Computed values

K3Cu3As2 (R-3m), +1.5% biaxial strain parallel to (0001) | DFT (LDA) | directionally averaged hole effective mass (harmonic mean): 0.732 m₀ | E_strained − E_unstrained: 1.694 meV per atom | mean in-plane stress σ_∥ (positive = tensile): 0.774 GPa
sulvanite-type copper niobium sulfide | DFT (LDA) | average volume per atom: 19.1 A^3/atom [expt.: volume 20.80 Å³/atom (294 K, diffraction)]
ordered In0.75Ga0.25Se (Cmmm) | DFT-r2SCAN | frequency of the lowest Γ-point optical mode (negative values denote imaginary frequencies): 28.60 1/cm
BaSrNiAsO6 (P4/nmm) | PBE+U (remark: doubtful: it includes the strain energy of another functional's geometry) | E − E(F-43m ordering): -9.359 meV per atom
Al3BN4 (P3m1) | SevenNet-0 (machine-learned potential) | average volume per atom: 9.5 A^3/atom
Li2NiTiS4 (P2/m), [001] axis strained by +2%, remaining dimensions unchanged | DFT-PBEsol | theoretical bandgap energy: 0.00 eV
cubic lead titanium oxide (Pm-3m), Pmmm prior to relaxation | DFT-PBE | mass per unit volume: 8.060 g/cm³ | mean NN distance: 2.148 Å | unit-cell edge length a: 3.967 Å | smallest separation between any lead atom and another atom: 2.805 Å [expt.: a = 3.97 Å (cubic); PbTiO3 (P4mm): density 7.94 g/cm³]
SmNiFeIn2 (I-4m2) | DFT-PBEsol | theoretical bandgap energy: 0.00 eV
Zr2PbO3 (P-6m2) | PW91 (remark: doubtful: it includes the strain energy of another functional's geometry) | formation enthalpy: -2.12 eV/atom
ordered Cd0.5Zn0.5O (R-3m) | DFT (LDA) (remark: doubtful: it includes the strain energy of another functional's geometry) | formation enthalpy: -1.30 eV/atom
Ga5PSb4 (Imm2) | MACE-MPA-0 (machine-learned potential) | bulk elastic modulus: 52 GPa
ScInN2 (R-3m), +2% biaxial strain in the (0001) plane, other dimensions held | MACE-MPA-0 (machine-learned potential) (remark: without LO-TO splitting) | highest-frequency Γ mode without LO–TO splitting: 465 1/cm